Calculated properties

crystal  symmetry  case  functional  remark  result  measured
Ni3SnSbS2  R-3m  -  r2SCAN  -  density 6.97 g/cm³; energy above competing phases 55 meV/atom; cohesive energy 4.00 eV/atom; states at Fermi level 0.30 per eV per atom  -
RbKBe2As2  P-3m1  -  r2SCAN+rVV10  -  density 3.49 g/cm³; energy above competing phases 38 meV/atom; cohesive energy 3.13 eV/atom  -
SrPt3B  Fd-3m  no spin  r2SCAN  -  density 12.06 g/cm³; cohesive energy 5.41 eV/atom; states at Fermi level 0.38 per eV per atom  -
K2CoMnO4  I-4  -  r2SCAN  -  density 3.63 g/cm³; energy above competing phases 41 meV/atom; cohesive energy 4.34 eV/atom; states at Fermi level 0.26 per eV per atom  -
KAgTiF7  P21  -  r2SCAN+U  -  formation energy -2.9 eV/atom  -
CuIn5Se4S4  F-43m  -  r2SCAN+rVV10  -  magnetic moment 0.0 μB/atom  -
TlPrHg2Te4  P3m1  -  r2SCAN+rVV10  -  shear modulus 12.8 GPa; Young's modulus 34.4 GPa  -
Ca3Ni9Zn4In2  Cmmm  -  r2SCAN  -  magnetic moment 0.0 μB/atom  -
δ-Mn2O3  -  -  r2SCAN+U+rVV10  -  magnetic moment 0.0 μB/atom  -
Ca2CrOsO6  P21/c  transition: Curie  r2SCAN linear response, Monte Carlo  -  Curie temperature by linear response 369 K  -
Ba2SrUO6  R-3  -  r2SCAN  -  volume 17 Å³/atom  -
SrCuFeF7  C2/c  -  a test of r2SCAN's magnetic order (no splitting calculated)  -  mean altermagnetic splitting in HSE06 0.000 eV  -
ScUO4  I41/amd  -  r2SCAN  -  largest atomic moment 0.93 μB; magnetisation 0.17 T; lead of parallel spins over the best other order 4 meV per magnetic atom  -
NaPt4As2  Cmmm  -  r2SCAN  -  density 11.92 g/cm³; energy above competing phases 80 meV/atom; cohesive energy 4.58 eV/atom; states at Fermi level 0.33 per eV per atom  -
Cr2O3F  P1  -  r2SCAN+U  -  computed band gap 0.2 eV  -
NiCo2S4  Imma  -  PBEsol  -  formation energy -0.5 eV/atom  -
BaAgAl2Sn  P4/nmm  -  r2SCAN+rVV10  -  volume 25 Å³/atom  -
Mn3C  Pnma  -  r2SCAN  the magnetic order is undecided  largest atomic moment 2.86 μB; magnetisation 0.73 T; size of the spin polarisation at Fermi level 18 %  -
MgMnAl  Imma  -  r2SCAN  -  volume 17 Å³/atom  -
Eu2(CN2)Cl2  C2/m  -  r2SCAN  -  volume 21 Å³/atom  volume 20.79 Å³/atom (diffraction)
Lu11Ag9F42  P4/m  -  HSE06  -  formation energy -3.2 eV/atom  -
Ba2LaBiO6  I4/m  -  HSE06  -  computed band gap 3.5 eV  Ba2LaBiO6 (C2/m): band gap 1.6 eV (optical absorption)
MnI2  P-3m1  -  r2SCAN+U+rVV10  -  spin polarisation of a current along its best direction 0.0 %; largest altermagnetic splitting 0.00 eV; mean altermagnetic splitting 0.000 eV  -
NaBaCo2O4  I-4  -  r2SCAN+U  -  density 5.02 g/cm³; energy above competing phases 54 meV/atom  -
SrNi2As2  I4/mmm  -  BEEF-vdW  -  formation energy -0.6 eV/atom  -
KAgF4  I4/mcm  -  PBE  -  density 3.42 g/cm³; energy above competing phases -118 meV/atom; cohesive energy 3.11 eV/atom  density 3.81 g/cm³ (KBrF4 type, powder, X-ray density)
Na3CoFeO4  C2  -  r2SCAN  -  volume 12 Å³/atom  -
K2TiN2  Ibam  no spin  r2SCAN+rVV10  -  formation energy -0.9 eV/atom  -
Eu3Ge5  Cmcm  -  PBE  -  largest atomic moment 6.71 μB; magnetisation 0.00 T; size of the spin polarisation at Fermi level 0.0 %; lead of parallel spins over the best other order 0.0 meV per magnetic atom  -
Na3As-type Rb3Sb  -  -  HSE06 with spin-orbit coupling  -  excess of the least direct gap over the band gap by HSE06 with spin-orbit coupling 0.06 eV; narrowing of HSE06's band gap by spin-orbit coupling 0.05 eV  -
Na2SO3  P-3  compare: mixture  PBE  -  band gap in PBE 4.86 eV  -
NbCoAs  Pnma  compare: mixture  RPBE against the same mixture  -  energy in RPBE above the mixture of its competing phases -44 meV per atom  -